Computed values

We ran DFT-PBEsol on B2 NiMn [Pm-3m] and found that its incompressibility is 178 GPa.
We ran MACE-MPA-0 (machine-learned potential) on cubic Hf4Ni7Ge6 [Im-3m] and found that its incompressibility is 156 GPa.
We ran EAM (force field) on AuCu3-type MgPd3 and found that its incompressibility is 130 GPa.
When orthorhombic Ge2SSe [Pmc21] is calculated with rVV10, the incompressibility is 29 GPa.
When trigonal GaAlN2 [P3m1] is calculated with MACE-MPA-0 (machine-learned potential), the incompressibility is 169 GPa.
We ran PET-OMAD-S (machine-learned potential) on cubic CsGeI3 [Pm-3m] (constrained to the CsSnI3 lattice) and found that its incompressibility is 9 GPa.
When GeTe [Pnma] is calculated with rVV10, the incompressibility is 28 GPa. Measurements on GeTe (R3m) find a bulk modulus of 36.7 GPa (resonant ultrasound spectroscopy at room temperature).
When cubic GaP [Fm-3m] (constrained to the InP lattice) is calculated with DFT-PBEsol, the incompressibility is 31 GPa. Experimentally, unstrained GaP (F-43m) has a bulk modulus of 89.3 GPa.
We ran PET-OMat-S (machine-learned potential) on trigonal Pb3C2Ge [P3m1] and found that its incompressibility is 53 GPa.
When trigonal BaCd2P2 [P-3m1] is calculated with DFT-PBE, the incompressibility is 51 GPa.
When rhombohedral Ge7C5 [R3] is calculated with GFN1-xTB (tight binding), the incompressibility is 121 GPa.
We ran PET-MAD-S 1.6+D3(BJ) (machine-learned potential) on orthorhombic Cd2Be2S3Se [Pmm2] and found that its incompressibility is 74 GPa.
We ran PET-OMat-S (machine-learned potential) on trigonal HgCd2S2Se [P3m1] and found that its incompressibility is 49 GPa.
We ran AM05 on hexagonal GaN [P63/mmc] and found that its incompressibility is 160 GPa. Measurements on GaN (P63mc) find a bulk modulus of 210 GPa (isotropic average of measured elastic constants).
When tetragonal YPd3Ge [P4mm] is calculated with DFT-PBE, the incompressibility is 97 GPa.
When rock-salt CdTe [Fm-3m] is calculated with DFT-r2SCAN, the incompressibility is 54 GPa. In experiments on it, the bulk modulus is 68.7 GPa (6-coordinate, high-pressure phase).